DFT results

Cs₂Ge₂ICl₂Br₃ in P1, No. 1 / revTPSS (remark: doubtful: it includes the strain energy of another functional's geometry) / formation energy from the elements: -1.20 eV per atom
α-CTa₂(112̄0), t_film = 7.7 Å / PBEsol / work function: 3.68 eV
InGaBi2 in P-4m2, Sn substituting for Ga, 25% Sn / rSCAN / mean density of states in a window of roughly ±0.4 eV centred on EF: 0.279 states/eV per atom
GeSi₂N₄ in P2₁/m, No. 11, neutral V_Si (site 1 of 2), 28-atom supercell, referenced to the pure elements / MACE-MPA-0 (machine-learned potential) / defect formation energy: 11.48 eV
MnMgGe in P4/nmm, No. 129 / SevenNet-0 (machine-learned potential) / volume: 16.2 Å^3/atom; vs expt.: volume 17.14 Å³/atom (diffraction)
NbTa₂N₃ in R32, No. 155, neutral V_Ta, supercell size: 24 atoms / HSEsol (remark: doubtful: the moment doesn't fit the electron count, so bands are partly filled on this k-mesh) / calculated energy of the lowest unoccupied state relative to the highest occupied state: 0.000 eV / total spin magnetic moment of the cell: 0.748 μ_B / maximum site-projected spin moment: 0.114 μ_B
In₂ScN₃ in Cmc2₁, No. 36 / r²SCAN / formation energy from the elements: -0.72 eV per atom
Ta₂Si in I4/mcm, No. 140, neutral Si_Ta, supercell size: 24 atoms, chemical potential limit: Si-rich / PBE / defect formation energy: 1.24 eV
BiSb₃S₃Te₃ in P1, No. 1, neutral Sbᵢ, 30-atom supercell, referenced to the pure elements / r2SCAN+D4 (remark: doubtful: it includes the strain energy of another functional's geometry) / defect formation energy: 2.53 eV
Ni₂HfCaC₂ in P4̄m2, No. 115 / r²SCAN / mean density of states in a window of roughly ±0.4 eV centred on EF: 0.452 states/eV per atom
Ge2NBr in Pmn21 / rVV10 (remark: without LO-TO splitting) / top zone-centre optical mode: 562 cm⁻¹
AlNi in P4/mmm, No. 123, biaxially strained by -1% in the (001) plane / PBE / lattice parameter a: 2.864 Å / c lattice constant: 2.934 Å
YTiGe in P4/nmm / optB88-vdW / mean density of states in a window of roughly ±0.4 eV centred on EF: 1.053 states/eV per atom
Heusler InCu₂Lu, Al_In, substituted fraction x = 1/8 / PBE / substitution energy E_sub: -0.26 eV
fluorite-type PbF₂, Ag_Pb, substituted fraction x = 1/8 / PBE / substitution energy E_sub: 4.45 eV
GeSi₂ in Cm, No. 8, neutral Si_Ge (site 3 of 3), supercell size: 36 atoms, chemical potential limit: Ge-rich / PBE (remark: doubtful: it includes the strain energy of another functional's geometry) / defect formation energy: -0.08 eV
RuTaN in P4/nmm, No. 129, As_N, substituted fraction x = 1/8 / PBE / mean density of states in a window of roughly ±0.4 eV centred on EF: 0.588 states/eV per atom
AlBi₃O₆ in R3, No. 146, Ge_Bi (site 3 of 3), substituted fraction x = 1/9 / PBE / substitution energy E_sub: 1.02 eV
Nb₄C₃ in R3m, No. 160 / MEAM (force field) / volume: 12.9 Å^3/atom
BiSb(112̄0) in R3m, No. 160, t_film = 4.4 Å / TPSS (remark: doubtful: it includes the strain energy of another functional's geometry) / surface energy γ: 0.22 J/m^2
InAl₂NP₂ in Pm, No. 6 / TPSS (remark: doubtful: it includes the strain energy of another functional's geometry) / ΔH_mix relative to In₃NP₂ (Pm) and Al₃NP₂ (Pm): 22.89 meV/atom
karrooite (Ti₂MgO₅) in Cmcm, No. 63, (001) surface, t_film = 5.1 Å / RPBE / calculated minimum direct energy gap: 3.041 eV; vs expt.: bulk Ti2MgO5 (pseudobrookite, Cmcm): band gap 3.4 eV
Zr₄HfC₂N₃ in Cm, No. 8, neutral V_Zr (site 3 of 4), 30-atom supercell, referenced to the pure elements / r²SCAN (remark: doubtful: it includes the strain energy of another functional's geometry) / defect formation energy: 4.53 eV
AsP(112̄0) in R3m, No. 160, t_film = 16.3 Å / LDA / work function: 5.04 eV
ordered Hf₀.₅Ti₀.₅O₂(001) in P2/c, No. 13, t_film = 10.1 Å / PBEsol / conduction band minimum below the vacuum level: 3.87 eV
ordered Sc₀.₅Al₀.₅N in R3̄m, No. 166 / PBEsol / formation energy from the elements: -1.67 eV per atom
InAlO3 in R3c, (11-20) surface, 7.7 Å film / SevenNet-l3i5 (machine-learned potential) / surface energy γ: 1.17 J/m^2
PbCsBrCl₂ in Pmn2₁, No. 31 / LDA / conduction-band effective mass: 0.78 mₑ
GaInNAs(112̄0) in P3m1, No. 156, t_film = 3.8 Å / PBEsol / average nearest-neighbor distance: 2.030 Å / slab thickness d between the centres of the outermost atoms: 2.967 Å / shortest nearest-neighbor distance: 1.834 Å
GaInCdS₄ in Ama2, No. 40 / PBE0 / calculated E_gap: 2.99 eV; vs expt.: GaInCdS4 (phase not stated): band gap 2.58 eV (single crystal, 20 K, indirect, optical absorption edge)
Al₃PAsSb in P3m1, No. 156 / HSE03 / calculated widest DOS gap near the Fermi level EF: 0.986 eV / calculated energy of the lowest unoccupied state relative to the highest occupied state: 0.986 eV
Mo₅B₂Si in Fmmm, No. 69 / LDA / mean density of states in a window of roughly ±0.4 eV centred on EF: 0.610 states/eV per atom